Task: estimate the PBE result for HfTiGeSi₃ (C2).
Answer: shortest Ge nearest-neighbour distance 2.612 Å and longest Ge–neighbour distance in the first coordination sphere 3.322 Å

Q: What does r²SCAN give for InPO₄ (Cmmm)?
A: The volume per atom is 10 Å^3/atom.
In the lab, InPO4 (Cmcm) shows a volume of 11.75 Å³/atom (diffraction).